Simulation summary

| Formula | Symmetry | System | measured | Theory | Remark | Result |
|---|---|---|---|---|---|---|
| TiNbMoZn | P4mm | - | - | HSE06 | - | ΔHf -0.14 eV/atom |
| PbGe2 | P-3m1 | - | - | r²SCAN+SOC | - | density of states N(E) averaged over approximately EF ± 0.2 eV 0.125 states/eV per atom |
| Si2CGe | P-4m2 | P = 10 GPa | - | MS-PBEl | - | calculated band gap 0.00 eV |
| Cd3Ga3Sb3SeS2 | Cm | - | - | PBEsol | - | ΔHf -0.36 eV/atom |
| MgPb2Se3 | P-3m1 | -1.2% biaxial strain parallel to (0001) | - | LDA | - | elastic strain energy 2.137 meV per atom; average of the two in-plane principal stresses (tension taken as positive) -1.163 GPa |
| HgGaF4 | P-1 | - | - | r²SCAN+D3(BJ) | doubtful | electron band mass 0.72 m_0 |
| La2CoGe | R3m | lattice fixed to that of La2CoSi | - | LDA | - | density of states N(E) averaged over approximately EF ± 0.2 eV 1.076 states/eV per atom; Fermi velocity averaged over the Fermi surface 2.429 10⁵ m/s |
| Zr2Ti3VO2 | Imm2 | -1.2% uniaxial strain along [010] | - | r2SCAN | - | atomic volume 14.3 A^3/atom |
| Ca5As7P | Cm | - | - | r2SCAN | - | atomic volume 25.0 A^3/atom |
| HfPt2Se5Te | P3m1 | -1.6% biaxial strain in the (0001) plane | - | HISS | - | calculated lowest direct bandgap 1.564 eV |
| BaSbAsO6 | P312 | at 8 GPa | - | HSE06 | - | relative change in volume ΔV/V0 -6.546 % |
| W2VSi2C5 | P3m1 | - | - | PET-MAD-S 1.6 (machine-learned potential) | - | min. optical phonon freq. at Γ (imag. as negative) 58.08 cm⁻¹ |
| NaLi2As | Fm-3m | - | - | PBEsol | - | stiffness matrix element C44 31.55 GPa; νH 0.200; longitudinal acoustic velocity (polycrystalline average) 4.994 km/s; aggregate shear-wave velocity VS 3.059 km/s; Debye temperature ΘD from the average sound velocity 397.1 K |
| In3BAs4 | Pmm2 | - | - | r²SCAN+SOC | - | atomic volume 24.2 A^3/atom |
| Hf2TiS3 | P-62c | - | - | mBEEF | - | ΔHf -1.52 eV/atom |
| YHfAg | P21/m | - | - | r2SCAN | - | atomic volume 23.3 A^3/atom |
| Ca6ZrSe8 | Fm-3m | -2.4% biaxial strain parallel to (111) | - | PBEsol | - | atomic volume 25.5 A^3/atom |
| AgCd2AlTe4 | I-42m | P = 1.5 GPa | - | PBEsol | - | min. optical phonon freq. at Γ (imag. as negative) 28.18 cm⁻¹ |
| Si2GeSn | Fmm2 | +1.5% uniaxial deformation along [001] | - | PBE0 | doubtful: the k-mesh, or the interpolation on it, may be too coarse | elastic strain energy 1.954 meV per atom; applied uniaxial stress (σ > 0 for tension) 1.947 GPa |
| α-GeSe | Pnma | - | band gap = 1.2 eV (optical) | HSE06 | - | calculated band gap 1.36 eV |
| MgGa2S3Se | P1 | - | - | PBEsol | - | static dielectric constant 8.8 |
| ScInZr2N4 | Cmmm | - | - | PBEsol | - | atomic volume 11.8 A^3/atom |
| Li2MgCdSb2 | P-4m2 | - | - | r2SCAN | - | atomic volume 24.6 A^3/atom |
| CoPdNi4 | P3m1 | under uniaxial strain of +2.4% in the [11-20] direction, other dimensions fixed | - | SCAN+rVV10 | - | density of states N(E) averaged over approximately EF ± 0.2 eV 0.919 states/eV per atom; spin polarization ratio near the Fermi energy -65.63 %; largest on-site spin moment 2.011 μB |